{"compound": "LaCo4Si3P9", "space_group": "R3", "method": "HSE06", "theoretical Eg (direct) [eV]": 0.08, "theoretical energy gap including spin-orbit interaction [eV]": 0.08}
{"compound": "TiSi10P12", "space_group": "P3m1, trigonal", "method": "HSE06", "theoretical Eg (direct) [eV]": 1.14}
{"compound": "arsenopyrite-type RuSbTe", "method": "r2SCAN+rVV10", "theoretical Eg (direct) [eV]": 0.88, "measured": "band gap = 0.5 eV (thermal gap, from data above 500 K, resistivity vs temperature)"}
{"compound": "CaSiN2", "space_group": "Pbca", "method": "HSE06", "theoretical Eg (direct) [eV]": 4.87, "measured": "optical gap = 4.16 eV (orthorhombic, powder, diffuse reflection spectrum)"}
{"compound": "SrGe4O9", "space_group": "P321, trigonal", "method": "HSE06", "theoretical Eg (direct) [eV]": 5.22, "theoretical energy gap including spin-orbit interaction [eV]": 5.22, "calculated density [g/cm^3]": 4.84, "energy relative to the most stable decomposition products [meV atom⁻¹]": -18}
{"compound": "In5Al3Te12", "space_group": "P1, triclinic", "method": "HSE06", "theoretical Eg (direct) [eV]": 1.49}
{"compound": "Mo2Re3O2N8H5", "space_group": "Cm", "method": "HSE06", "theoretical Eg (direct) [eV]": 1.30}
{"compound": "orthorhombic perovskite CaHfO3", "method": "HSEsol", "theoretical Eg (direct) [eV]": 6.11, "calculated density [g/cm^3]": 7.12, "energy relative to the most stable decomposition products [meV atom⁻¹]": -31}
{"compound": "alpha-TeO2", "space_group": "P4_12_12, tetragonal", "method": "HSE06", "theoretical Eg (direct) [eV]": 4.22, "theoretical energy gap including spin-orbit interaction [eV]": 4.06, "measured": "smallest direct gap = 3.79 eV (alpha-TeO2 (paratellurite), powder, diffuse reflectance spectroscopy), optical gap = 3.5 eV"}
{"compound": "KNaZn2P2", "space_group": "P-3m1, trigonal", "method": "HSE06", "theoretical Eg (direct) [eV]": 1.89}
{"compound": "K2BaAuBO3", "space_group": "P6_3/mmc, hexagonal", "method": "HSE06", "theoretical Eg (direct) [eV]": 2.99, "theoretical energy gap including spin-orbit interaction [eV]": 2.90}
{"compound": "MoO3", "space_group": "P2/c", "method": "r2SCAN+U", "theoretical Eg (direct) [eV]": 2.31, "measured": "MoO3 (orthorhombic alpha-MoO3, Pnma): smallest direct gap = 3.2 eV (nanostructure, diffuse reflectance spectroscopy)"}
{"compound": "NiMnF8", "space_group": "Imm2, orthorhombic", "method": "HSE06", "theoretical Eg (direct) [eV]": 2.92}
{"compound": "CsLuHf2O6", "space_group": "R-3", "method": "r2SCAN", "theoretical Eg (direct) [eV]": 4.83}
{"compound": "HT-clinoenstatite MgSiO3", "method": "r2SCAN", "theoretical Eg (direct) [eV]": 5.65, "measured": "MgSiO3 (enstatite, Pbca): band gap = 8.8 eV (300 K, normal-incidence specular reflectance)"}
{"compound": "Sr2BiTaO6", "space_group": "P21/c", "method": "HSE06", "theoretical Eg (direct) [eV]": 3.61, "theoretical energy gap including spin-orbit interaction [eV]": 2.84, "calculated density [g/cm^3]": 7.50, "energy relative to the most stable decomposition products [meV atom⁻¹]": 40}
{"compound": "ilmenite-type AgBiO3", "method": "HSE06", "theoretical Eg (direct) [eV]": 0.51, "theoretical energy gap including spin-orbit interaction [eV]": 0.45, "calculated density [g/cm^3]": 8.04, "energy relative to the most stable decomposition products [meV atom⁻¹]": 85, "measured": "optical gap = 0.8 eV (diffuse reflectance), density = 8.18 g/cm³ (ilmenite-type, 296 K, from unit cell, neutron powder diffraction)"}
{"compound": "HoTaO4", "space_group": "C2/c", "method": "HSE06", "remark": "4f levels left out", "theoretical Eg (direct) [eV]": 5.90}
{"compound": "LiSr4(PO4)3", "space_group": "I-42d", "method": "r2SCAN", "theoretical Eg (direct) [eV]": 5.59}
{"compound": "InSe", "space_group": "R3m", "method": "HSE06+D3", "theoretical Eg (direct) [eV]": 1.13, "theoretical energy gap including spin-orbit interaction [eV]": 1.10, "calculated density [g/cm^3]": 5.72, "energy relative to the most stable decomposition products [meV atom⁻¹]": 7, "measured": "smallest direct gap = 1.35 eV (rhombohedral), band gap = 1.26 eV (300 K, Photoluminescence), density = 5.59 g/cm³ (rhombohedral)"}
{"compound": "Na2NbSbO6", "space_group": "R3", "method": "HSE06", "theoretical Eg (direct) [eV]": 4.52}
{"compound": "Li2MgGeSe4", "space_group": "I-42m, tetragonal", "method": "HSE06", "theoretical Eg (direct) [eV]": 2.77, "theoretical energy gap including spin-orbit interaction [eV]": 2.64}
{"compound": "Ba3Al4O9", "space_group": "P6_322, hexagonal", "method": "HSE06", "theoretical Eg (direct) [eV]": 5.11, "calculated density [g/cm^3]": 4.16, "energy relative to the most stable decomposition products [meV atom⁻¹]": 20}
{"compound": "cubic BaF2", "space_group": "Fm-3m, cubic", "method": "HSE06", "theoretical Eg (direct) [eV]": 8.87, "theoretical energy gap including spin-orbit interaction [eV]": 8.74, "measured": "smallest direct gap = 11.0 eV (fluorite, single crystal, Γ15-Γ1 interband transition, above exciton peak, reflection spectra), band gap = 10.6 eV"}
{"compound": "Ti3B16O6N16", "space_group": "P-3, trigonal", "method": "HSE06", "theoretical Eg (direct) [eV]": 2.14}
{"compound": "KNa3Sr2Te2I4", "space_group": "C2/m", "method": "HSE06", "theoretical Eg (direct) [eV]": 3.60}
{"compound": "Cu3Al5As2Se6", "space_group": "I-43m", "method": "HSE06", "theoretical Eg (direct) [eV]": 2.36}
{"compound": "ThMo2O8", "space_group": "P2_1/c, monoclinic", "method": "HSE06", "theoretical Eg (direct) [eV]": 5.18, "theoretical energy gap including spin-orbit interaction [eV]": 5.08}
{"compound": "Ni6Ga2O9", "space_group": "P-31m, trigonal", "method": "r2SCAN+U", "theoretical Eg (direct) [eV]": 3.30}
{"compound": "InNbO3", "space_group": "R-3, rhombohedral", "method": "HSE06", "theoretical Eg (direct) [eV]": 2.05, "theoretical energy gap including spin-orbit interaction [eV]": 1.53}
{"compound": "Sr4Ca2Mn2TiGe3O18", "space_group": "P-3, trigonal", "method": "HSE06", "theoretical Eg (direct) [eV]": 3.07}
{"compound": "Cs2Sr2HfTi2O8F2", "space_group": "Fmm2, orthorhombic", "method": "HSE06", "theoretical Eg (direct) [eV]": 4.76}